Calculated properties

Calculations on ordered Mg₀.₂₅Zn₀.₇₅O (P3m1) ((0001)-plane biaxial strain: -0.8%) with GGA-PBEsol yield a mean atomic volume of 12 Å³/atom. Calculations on 2H-GaAs ((101̄0)-plane biaxial strain: +1%) with GFN1-xTB (tight binding) yield a mean atomic volume of 24 Å³/atom. Measurements on unstrained GaAs (F-43m) find a volume of 22.59 Å³/atom (diffraction).